Crystal; Space group; System; experimental value; Theory; Remark; Atomic volume [Å³/atom]
WTiS3Se; P3m1; -; -; PBE+D3(BJ); -; 18.4
Cd5HgZn2Se8; P3m1; uniaxial strain ε = -1% along [0001]; -; Stillinger-Weber (force field); -; 26.2
Hf2ZrTiO8; I-42m; uniaxial strain ε = -2% along [110]; -; DFT (PBEsol); -; 10.7
LiHfZr2; Pmm2; under 1.5 GPa; -; CHGNet 0.3.0 (machine-learned potential); -; 21.3
Zr5SiN8; R-3m; -; -; DFT (PBE); -; 12.9
ordered TlCl0.5Br0.5; P4/mmm; -; -; DFT (PBE); -; 31.4
CuSe; Fm-3m; -; CuSe (P63/mmc): volume = 19.31 Å³/atom (diffraction); PET-MAD-S 1.6 (machine-learned potential); -; 16.7
CuMnO2; P-1; under 10 GPa; CuMnO2 (C2/m) at ambient pressure: volume = 11.38 Å³/atom (diffraction); PET-OMat-S (machine-learned potential); doubtful; 11.2